Simulation summary

| Formula | Symmetry | Case | Method | Remark | Result | expt. |
|---|---|---|---|---|---|---|
| Th3As4 | I-43d | Y substituting for Th, 1 in 12 | SevenNet-0 (machine-learned potential) | - | substitution energy 0.12 eV | - |
| Zr2TiS3Se3 | - | point defect Sn_Zr (next to 3 S and 3 Se) in a sheet, substitution level 1/6 | r²SCAN+rVV10 | - | ionization energy 6.09 eV | - |
| ZrNbAlC | P-3m1 | (10-10) surface, 8.3 Å film | HSE06 hybrid DFT | - | calculated band gap 0.00 eV | - |
| Mg4IrRh3 | R-3m | (10-10) surface, 6.3 Å film | optB88-vdW | - | calculated band gap 0.00 eV | - |
| Hf7TiC8 | P4/mmm | neutral O interstitial, 32-atom cell | MVS | doubtful: the average over energy may be far from the value at the Fermi level itself, and can even change the other way | density of states within about 0.4 eV of the Fermi level 0.100 states/eV per atom | - |
| Al<sub>2</sub>B<sub>5</sub>N<sub>7</sub> | R3m, No. 160 | Zn replacing B (site 2 of 5), doped with 5% zinc | r²SCAN+D4 | - | net spin moment of the cell 1 μB; largest spin moment on one atom 0.193 μB | - |
| Pt3TiTeSe7 | Cm, #8 | - | HSEsol | - | density of states within about 0.4 eV of the Fermi level 0.081 states/eV per atom | - |
| RbLi2SbBr6 | R-3, #148 | - | DFT (PBEsol) | - | formation energy -1.36 eV per atom | - |
| beta-OsP4 | P-1, #2 | - | DFT (PBEsol) | - | volume 15.4 Å³ per atom | - |
| Cs4MgAsP | R3m | - | HSE06 hybrid DFT | - | calculated band gap 1.05 eV | - |
| La2OSe2 | Cmc21 | (110) surface, 4.0 Å film | PBEsol+D3(BJ) | - | calculated band gap 1.87 eV | - |
| Ca4Cd3CuO8 | I4/mmm, #139 | - | r2SCAN meta-GGA | - | density of states within about 0.4 eV of the Fermi level 0.169 states/eV per atom | - |
| (11-20) NaCrSe2 surface | R3m, #160 | slab thickness = 7.4 Å | HSE03 | - | calculated band gap 0.89 eV | - |
| Cs2TeO2F4 | C2/m, #12 | - | r2SCAN meta-GGA | - | volume 19.4 Å³ per atom | - |
| Cu3NbSeTe3 | R3m, #160 | point defect Br_Se, substitution level 1/4 | SevenNet-l3i5 (machine-learned potential) | - | substitution energy 0.38 eV | - |
| Pt2SbSe3 | P-3 | As substituting for Sb, 1 in 6 | DFT (PBEsol) | - | density of states within about 0.4 eV of the Fermi level 0.379 states/eV per atom | - |
| Sr2Au2PAs | P-6m2, #187 | neutral point defect Au_As, 24-atom supercell, elemental reference states | revTPSS | doubtful: it includes the strain energy of another functional's geometry | formation energy 1.51 eV | - |
| In2Al2N3P | P3m1 | (11-20) surface, 8.5 Å film | r²SCAN+SOC | doubtful: it includes the strain energy of another functional's geometry | surface energy 0.38 J/m² | - |
| BaMgBiH | P4/nmm | (100) surface, 9.4 Å film | r2SCAN meta-GGA | - | calculated smallest direct gap 1.490 eV | - |
| Ca2LaZn2Ga2 | R-3m | - | DFT (PBEsol) | - | bulk modulus 31 GPa | - |
| Ba2Sn3S8 | C2/m | As substituting for S (site 2 of 3), 1 in 16 | r2SCAN meta-GGA | - | substitution energy 2.00 eV | - |
| (110) WIr2Ga surface | P4/mmm, #123 | slab thickness = 8.0 Å | HSE06 hybrid DFT | - | calculated band gap 0.00 eV | - |
| NbSe2 | P63/mmc | - | r²SCAN+D3(BJ) | - | lattice constant a 3.470 Å; lattice constant c 24.98 Å | a = 3.44, c = 25.24 Å (4H, phase reported at Nb excess x 0.05-0.17) |
| Ir2Pd2Co3NiSi4 | Fmm2 | - | r2SCAN meta-GGA | - | transverse speed of sound in a polycrystal 2.762 km/s; elastic Debye temperature 400.0 K | - |
| (010) La6BiSe5 surface | C2/m, #12 | slab thickness = 19.5 Å | r2SCAN meta-GGA | - | mean distance to the nearest neighbour 3.028 Å; distance between the film's outermost nuclei 17.57 Å; shortest distance between two atoms 2.915 Å | - |
| Sr2RhAuN | P4/mmm, #123 | point defect As_N, substitution level 1/6 | DFT (PBEsol) | - | density of states within about 0.4 eV of the Fermi level 0.388 states/eV per atom | - |
| (110) ScNiSn surface | F-43m, #216 | slab thickness = 4.3 Å | PET-OMat-S (machine-learned potential) | - | surface energy 1.18 J/m² | - |
| BaSrHfZrO6 | P21, #4 | point defect Rb_Ba, substitution level 1/4 | DFT (PBEsol) | - | substitution energy 4.59 eV | - |
| CdSnO3 | Pnma | - | DD-r²SCANH | - | calculated widest gap near the Fermi level 3.450 eV; calculated gap between filled and empty levels 3.450 eV | band gap 3.0 eV (powder) |
| Cu6BiO8 | Fm-3m, #225 | neutral point defect Bi_i, 30-atom supercell, elemental reference states | DFT (PBEsol) | - | formation energy 1.02 eV | - |
| LiH2N | C2/c | sheet, 1 layer | HSE06+D3 | - | cleavage energy 0.25 J/m² | - |
| Y3TaPd12 | P4/mmm, #123 | neutral point defect V_Pd (site 2 of 5), 32-atom host supercell | DFT (PBEsol) | - | density of states within about 0.4 eV of the Fermi level 0.299 states/eV per atom | - |